Computed values

Crystal, Space group, System, Functional, Remark, Result, experiment
AlGa2N3, "I-4m2, no. 119", -, HSE06@PBE, -, computed smallest valence-to-conduction band gap at the same k-point 3.527 eV, "AlGa2N3 (alloy, P63mc): band gap 4.09 eV (film, photoluminescence peak)"
cubic AlSb, -, "uniaxial [110] strain of -2.4%, laterally clamped", HSE06, -, computed smallest valence-to-conduction band gap at the same k-point 2.423 eV, unstrained AlSb (F-43m): smallest direct gap 2.22 eV
Al4SbAs2P, P-42m, -, GW (G0W0 from PBE), -, computed smallest valence-to-conduction band gap at the same k-point 1.164 eV, -
cubic perovskite SnBaO3, -, "input space group Pmmm, No. 47", PBE0, -, computed smallest valence-to-conduction band gap at the same k-point 3.698 eV; relative total energy (Pm-3m phase taken as zero) 0.00 meV atom⁻¹, "smallest direct gap 3.1 eV (cubic perovskite, single crystal, optical transmission)"
Ag2TaNbO6, R-3, on the lattice of Na2TaNbO6, HSE06@PBE, -, computed smallest valence-to-conduction band gap at the same k-point 3.582 eV, -
tetragonal TiSrO3, -, -, GGA-PBEsol, -, computed smallest valence-to-conduction band gap at the same k-point 1.976 eV, "band gap 3.26 eV (perovskite, single crystal, 3 K, optical absorption)"
ScPb2TaO6, Pmm2, +2% uniaxial strain along [001], GW (G0W0 from PBEsol), -, computed smallest valence-to-conduction band gap at the same k-point 3.490 eV, -
Al3YSc2O9, "Cmmm, no. 65", at 6 GPa, LDA, -, computed smallest valence-to-conduction band gap at the same k-point 2.047 eV, -
Al4P3As, "I-42m, no. 121", "(001) biaxial strain, ε = +1%", GW (G0W0 from PBE), -, computed smallest valence-to-conduction band gap at the same k-point 2.137 eV, -
MgSn7O8, I4mm, -, PBE+D3(BJ), doubtful: the gap is so narrow that the bands may be crossed or inverted, computed smallest valence-to-conduction band gap at the same k-point 1.179 eV, -
GaP, "F-43m, no. 216", lattice fixed to that of GaAs, LDA, -, computed smallest valence-to-conduction band gap at the same k-point 0.804 eV, "unstrained GaP (zincblende, F-43m): smallest direct gap 2.78 eV (300 K, at zone centre)"
AsAl2BN4, "Cm, no. 8", at 6 GPa, HSE06@PBE, -, computed smallest valence-to-conduction band gap at the same k-point 2.851 eV, -
SnGeO4, Cmmm, +3% uniaxial strain along [100], LDA, -, computed smallest valence-to-conduction band gap at the same k-point 1.013 eV, -
layered hexagonal AlN, -, at 10 GPa, GLLB-SC, -, computed smallest valence-to-conduction band gap at the same k-point 5.825 eV, "AlN (F-43m): smallest direct gap 5.93 eV (film, spectroscopic ellipsometry)"
Cd2HgS2Se, "P3m1, no. 156", -, PBEsol0, -, computed smallest valence-to-conduction band gap at the same k-point 1.510 eV, -
WHfO5, "Pmc21, no. 26", lattice fixed to that of TiWO5, HSE06, -, computed smallest valence-to-conduction band gap at the same k-point 2.305 eV, -
B6P, R-3m, -1% biaxial strain in the (10-10) plane, GLLB-SC, -, computed smallest valence-to-conduction band gap at the same k-point 3.757 eV, -
InOCl, -, "free-standing 2D crystal, strained +1.2% along both in-plane axes", GLLB-SC, -, computed smallest valence-to-conduction band gap at the same k-point 4.867 eV, -
TiGeN2O, "Cc, no. 9", under +1.5% shear between [001] and [100], GW (G0W0 from PBE), -, computed smallest valence-to-conduction band gap at the same k-point 4.481 eV, -
AlGaN2, "P3m1, no. 156", under +4.5% shear between [11-20] and [1-100], PBE0@PBE, -, computed smallest valence-to-conduction band gap at the same k-point 4.886 eV, -
NbLi6AsO8, "P2, no. 3", uniaxial [010] strain of +2%, PBE0@PBE, -, computed smallest valence-to-conduction band gap at the same k-point 6.068 eV, -
HgBa2B2O6, "R-3m, no. 166", at 2.5 GPa, PBE0@PBE, -, computed smallest valence-to-conduction band gap at the same k-point 4.085 eV, -
VTaO5, "Pm, no. 6", at 9 GPa, GGA-PBE, -, computed smallest valence-to-conduction band gap at the same k-point 1.289 eV, -
ZnMgPI, "P3m1, no. 156", at 8 GPa, GW (G0W0 from PBE), -, computed smallest valence-to-conduction band gap at the same k-point 2.200 eV, -
Li2P3, C2/m, at 3 GPa, HSE06, -, computed smallest valence-to-conduction band gap at the same k-point 1.466 eV, -
In3GaO6, "R3, no. 146", lattice fixed to that of ScIn3O6, GGA-PBE, -, computed smallest valence-to-conduction band gap at the same k-point 0.960 eV, -
Al3BP4, "P-43m, no. 215", -, GW (G0W0 from PBE), -, computed smallest valence-to-conduction band gap at the same k-point 1.908 eV, -
CdCsBr3, "P63/mmc, no. 194", under +5.4% shear between [11-20] and [1-100], revPBE, -, computed smallest valence-to-conduction band gap at the same k-point 2.990 eV, unstrained CdCsBr3 (P63/mmc): optical gap 4.1 eV (experimental value quoted from earlier work)
SnSSe, -, free-standing 2D crystal, HSEsol, -, computed smallest valence-to-conduction band gap at the same k-point 1.814 eV, -
Ti2CaBaO6, "Imm2, no. 44", "(100) biaxial strain, ε = +2%", GGA-PBEsol, -, computed smallest valence-to-conduction band gap at the same k-point 2.329 eV, -
chalcopyrite GaAgS2, "I-42d, no. 122", "biaxially strained by +2% in the (001) plane, cell otherwise fixed", MS2, -, computed smallest valence-to-conduction band gap at the same k-point 1.129 eV, "unstrained GaAgS2 (chalcopyrite, I-42d): band gap 2.75 eV"
AlScBN3, "Cmcm, no. 63", lattice fixed to that of GaAlBN3, rev-vdW-DF2, -, computed smallest valence-to-conduction band gap at the same k-point 1.966 eV, -